* PrVGe3 (P63/mmc): GGA-PBE lattice constant a 6.287 Å, lattice constant c 5.645 Å [experiment: a = 6.229, c = 5.657 Å (polycrystal, powder X-ray diffraction)]
* ScBN2 (Cm, no. 8): GGA-PBEsol lattice constant a 24.11 Å, lattice constant b 2.807 Å, lattice constant c 4.470 Å, density 3.684 g/cm³, mean distance to the nearest neighbour 1.705 Å, β of the conventional cell 92.74 °
* La2PtSi6 (Amm2, no. 38): GGA-PBEsol lattice constant a 4.086 Å, lattice constant b 3.987 Å, lattice constant c 22.07 Å, density 5.924 g/cm³, mean distance to the nearest neighbour 2.531 Å
* RbBe3NiF9 (P-6c2): PBE+U lattice constant a 6.745 Å, lattice constant c 9.743 Å